Calculated properties

With DFT-r2SCAN, we obtain for rock-salt AlN a volume of 8.2 Å³ per atom. As measured, AlN (P63mc) has a volume of 10.43 Å³/atom (diffraction). With DFT-r2SCAN, we obtain for BiScTeO6 (P-31c, #163) a volume of 13.5 Å³ per atom.